GaAlN2 [Cm], (001) biaxial strain, ε_∥ = -2.4%, ε_⊥ = 0 by DFT (r2SCAN) => hole effective mass m_h* harmonically averaged over directions 0.654 mₑ, strain energy 20.68 meV atom⁻¹, mean biaxial stress (tension positive) -12.94 GPa
CrP2Se6 [R3], (0001) biaxial strain, ε_∥ = +3%, ε_⊥ = 0 by GAM => density of states within about 0.2 eV of the Fermi energy 0.536 states/eV per atom, spin polarization near the Fermi level 89.04 %, maximum local spin moment 3.084 μB
VSe2 [P-3m1], spins antiparallel between neighbouring (10-11) planes by MS-PBEl (remark: doubtful: it includes the strain energy of another functional's geometry) => ΔE with respect to the FM-initialized state 22.71 meV per V atom
PbN3I [P2_1/m] by PET-OMAD-S (machine-learned potential) => arithmetic mean of the Voigt and Reuss shear moduli 10.88 GPa, Young's modulus E in the Hill approximation 29.07 GPa, VRH Poisson's ratio 0.336, v_L (polycrystal) 2.644 km/s, v_t (polycrystal) 1.313 km/s, θ_D from the mean sound velocity 162.2 K
FeSbTe [P21/c] by hybrid DFT (HSE06) => theoretical band gap 0.81 eV
Sc4RhCo3 [P4/mmm] by TASK => density of states within about 0.2 eV of the Fermi energy 0.394 states/eV per atom
Sr3Ca3HfO8 [C2/m], -1% uniaxial strain along [001] by DFT (PBEsol) => strain energy 0.839 meV atom⁻¹, σ_uniaxial (tensile > 0) -1.555 GPa
hexagonal Ni3Sn, -1% uniaxial strain parallel to [0001] by DFT (r2SCAN) => volume per atom 12.5 Å^3/atom; vs measured: unstrained Ni3Sn (P63/mmc): volume = 12.89 Å³/atom (diffraction)
CoRh [P-3m1] by PET-OMat-S (machine-learned potential) => arithmetic mean of the Voigt and Reuss shear moduli 105.2 GPa, Young's modulus E in the Hill approximation 269.6 GPa, elastic constant C11 368.0 GPa, elastic constant C12 134.4 GPa, elastic constant C13 117.2 GPa, elastic constant C33 374.1 GPa
YPt4Ag [F-43m], constrained to the CaPt4Ag lattice by PBEsol+U => density of states within about 0.2 eV of the Fermi energy 0.687 states/eV per atom
FeSeO [P21/c], at 15 GPa by PBEsol+DMFT (remark: doubtful: the result may owe much to the strain of another method's geometry) => largest long-lived d-shell local moment in the paramagnetic state 0.011 μB
Mo3Hf2Ta3C8 [P2/m] by hybrid DFT (HSE06) (remark: doubtful: it includes the strain energy of another functional's geometry) => ΔE_f -0.52 eV/atom
Ti8SiGeC4S2 [Imm2], P = 4 GPa by DFT (r2SCAN) => density of states within about 0.4 eV of the Fermi energy 0.351 states/eV per atom
Nb2NiBi [P2_1/m], (010) biaxial strain, ε = +0.5% by AM05 => density of states within about 0.2 eV of the Fermi energy 0.847 states/eV per atom
InSiTe3, isolated sheet by TASK => hole effective mass m_h* harmonically averaged over directions 0.376 mₑ
Mg4Zn3O7 [R3m] by rigid-ion Morse (force field) (remark: without LO-TO splitting) => highest-frequency Γ mode without LO–TO splitting 722 1/cm
U3Si2C2 [I4/mmm] by HISS (remark: doubtful: it relaxed to a cell whose proportions differ from the given one's by over 8%) => theoretical band gap 0.00 eV
TeSbCl [P3m1] by HSE06+D3 => volume per atom 31.6 Å^3/atom
Ta2NbRu3 [P4/mmm], P = 5 GPa by DFT (r2SCAN) => volume strain ε_V -1.976 %
ScAuAg [I4mm] by optB86b-vdW+SOC => theoretical band gap 0.00 eV
Mn2CoMg [F-43m] by DFT (LDA) (remark: doubtful) => density of states within about 0.2 eV of the Fermi energy 1.173 states/eV per atom, mean magnitude of the group velocity on the Fermi surface 1.442 10⁵ m/s, spin polarization near the Fermi level 80.56 %, maximum local spin moment 2.436 μB
Sc5Co4Ge [P4/mmm] by hybrid DFT (HSE06) => theoretical band gap 0.00 eV
RuNb3C2N2 [P3m1] by MACE-MPA-0 (machine-learned potential) => volume per atom 11.1 Å^3/atom
K3TaSe3Te [Cmc2_1] by PET-OMat-S (machine-learned potential) => arithmetic mean of the Voigt and Reuss shear moduli 7.86 GPa, Young's modulus E in the Hill approximation 19.68 GPa, VRH Poisson's ratio 0.252, v_L (polycrystal) 2.490 km/s, v_t (polycrystal) 1.433 km/s, θ_D from the mean sound velocity 143.6 K
BaSr2MgP2O [I4mm] by DFT (r2SCAN) => hole effective mass m_h* harmonically averaged over directions 0.496 mₑ
K2CaPbI6 [Fm-3m] by DSH => theoretical minimum direct band gap 4.795 eV, median optical excitation energy 7.550 eV
Bi4SeTe5 [Imm2] by SevenNet-l3i5 (machine-learned potential) => ΔE_f -0.11 eV/atom
FeCu12In3 [P4/mmm], +4.5% [100] uniaxial strain, lateral dimensions fixed by DFT (PBEsol) => density of states within about 0.4 eV of the Fermi energy 0.452 states/eV per atom, spin polarization near the Fermi level -33.43 %, maximum local spin moment 2.703 μB, strain energy 12.86 meV atom⁻¹, σ_uniaxial (tensile > 0) 6.779 GPa
K2ZrF4Br2 [I4/mmm] by DFT (PBEsol) => arithmetic mean of the Voigt and Reuss shear moduli 5.91 GPa, Young's modulus E in the Hill approximation 15.92 GPa, VRH Poisson's ratio 0.347, v_L (polycrystal) 2.858 km/s, v_t (polycrystal) 1.384 km/s
In2PAs [P3m1] by SCAN+rVV10 (remark: doubtful: it includes the strain energy of another functional's geometry) => ΔE_f -0.01 eV/atom
Ba2ZrSnO6 [P4/mmm] by r2SCAN+rVV10 => theoretical minimum direct band gap 4.354 eV; vs measured: BaZr0.5Sn0.5O3 (alloy, Pm-3m): band gap = 4.2 eV (UV-vis diffuse reflectance at room temperature)
CoPtNi2Ge2 [P4mm], constrained to the PdPtNi2Ge2 lattice by vdW-DF2 => theoretical band gap 0.00 eV